How well do first-principles methods describe C15H7Cl2N4O2 (P21/c)?

Volume: calculated: r²SCAN+D3(BJ) 11.31 Å³/atom; rVV10 11.32 Å³/atom; PET-MAD-S 1.6+D3(BJ) (machine-learned potential) 11.82 Å³/atom | experiment: 11.85 Å³/atom (293 K, diffraction)